First-principles data

Cd₂Pb₄Se₅Te (space group No. 164) by DFT-PBEsol (remark: without LO-TO splitting) -> ω_max(Γ) 152 cm⁻¹
P (space group No. 166) by HSE06+D3 (remark: without LO-TO splitting) -> ω_max(Γ) 633 cm⁻¹; vs measured: P (orthorhombic A17 black phosphorus, Cmce): highest zone-centre phonon 467 cm⁻¹ (Raman)
Pb₂Ta₂CGe₃ (space group No. 25) by DFT-PBEsol (remark: without LO-TO splitting) -> ω_max(Γ) 667 cm⁻¹
Ga₃AgBa (space group No. 107), ε_biax = +2.4% in the (001) plane by MACE-MPA-0 (machine-learned potential) (remark: without LO-TO splitting) -> ω_max(Γ) 140 cm⁻¹
SrAg2PbCl6 (space group R-3), -0.75% uniaxial strain along [1-100] by DFT-PBEsol (remark: without LO-TO splitting) -> ω_max(Γ) 227 cm⁻¹
Rh5Pt (space group P4/mmm), on the lattice of Pd5Pt by DFT (r2SCAN) (remark: without LO-TO splitting) -> ω_max(Γ) 193 cm⁻¹
AlHgSF (space group No. 156) by HSE06+D3 (remark: without LO-TO splitting) -> ω_max(Γ) 874 cm⁻¹
CuCaPN (space group No. 129) by MACE-MPA-0 (machine-learned potential) (remark: without LO-TO splitting) -> ω_max(Γ) 974 cm⁻¹
Rh2Co3Ni (space group C2/m), +2% uniaxial strain along [001] by SevenNet-l3i5 (machine-learned potential) (remark: without LO-TO splitting) -> ω_max(Γ) 313 cm⁻¹
BeMg₂Se₃ (space group No. 9) by hybrid DFT (HSE06) (remark: without LO-TO splitting) -> ω_max(Γ) 473 cm⁻¹
Ca₂SrBaGe₂ (space group No. 31) by DFT-PBEsol (remark: without LO-TO splitting) -> ω_max(Γ) 190 cm⁻¹
C₉Si (space group No. 160) by PET-OMat-S (machine-learned potential) (remark: without LO-TO splitting) -> ω_max(Γ) 1282 cm⁻¹
RbF₂ (space group No. 139) by DFT (r2SCAN) (remark: without LO-TO splitting) -> ω_max(Γ) 418 cm⁻¹
AlN (space group No. 160), uniaxial strain ∥ [0001]: +0.8% by DFT-PBEsol (remark: without LO-TO splitting) -> ω_max(Γ) 837 cm⁻¹; vs measured: AlN (F-43m): highest zone-centre phonon 646 cm⁻¹ (film, infrared spectroscopic ellipsometry)
CdRhIrTi (space group No. 119), keeping the TiIrRhIn lattice by HSE12 (remark: without LO-TO splitting) -> ω_max(Γ) 234 cm⁻¹
CoCu₂ (space group No. 164) by DFT (r2SCAN) (remark: doubtful; without LO-TO splitting) -> ω_max(Γ) 271 cm⁻¹